Computed values

According to r2SCAN meta-GGA, beryllium selenide (space group P4/nmm) (-0.5% uniaxial strain along [100]) has a theoretical Eg (direct) of 3.224 eV. Measurements on unstrained BeSe (zincblende, F-43m) find a smallest direct gap of 5.5 eV (direct gap at zone centre). According to HISS+SOC, K2SrSnTe4 (space group I-42m) has a theoretical Eg (direct) of 1.895 eV. At the HSE06 hybrid DFT level, Ga2Al2P3Sb (space group C2) shows a theoretical Eg (direct) of 1.770 eV. At the RS-DDH level, Sc2InGaO6 (space group P-3m1) (-1% uniaxial strain along [0001]) shows a theoretical Eg (direct) of 4.128 eV. According to evGW0@PBEsol, monoclinic hafnium(IV) oxide (space group P21/c) (+3% uniaxial strain along [001]) has a theoretical Eg (direct) of 6.159 eV. In the lab, unstrained HfO2 (monoclinic, P21/c) shows a smallest direct gap of 5.61 eV (powder, 300 K, diffuse reflectance). At the HSE06 hybrid DFT level, Cd4SnSe3Te2 (space group R3m) (on the lattice of Pb4SnSe3Te2) (remark: doubtful: a control may not isolate what it is meant to, or may not be quite as described) shows a theoretical Eg (direct) of 0.801 eV. At the r2SCAN meta-GGA level, ordered Cs1.5K0.5Te (space group P-4m2) shows a theoretical Eg (direct) of 2.218 eV. At the HSE06 hybrid DFT level, LiGaGe (space group F-43m) (on the lattice of LiAlGe) shows a theoretical Eg (direct) of 0.669 eV. At the HISS level, InGeS3 (space group C2/m) (-1% biaxial strain in the (001) plane) shows a theoretical Eg (direct) of 2.268 eV. At the DD-PBE0 level, cubic tungstia (+1.2% biaxial strain in the (111) plane) shows a theoretical Eg (direct) of 2.480 eV. When unstrained WO3 (P21/c) is measured, the smallest direct gap is 3.5 eV (direct optical gap, photoelectrochemical). At the SOGGA level, Ba2SrMgZn2Se6 (space group C2/m) shows a theoretical Eg (direct) of 2.061 eV. At the optB88-vdW level, HfS2 (space group R-3m) shows a theoretical Eg (direct) of 1.898 eV.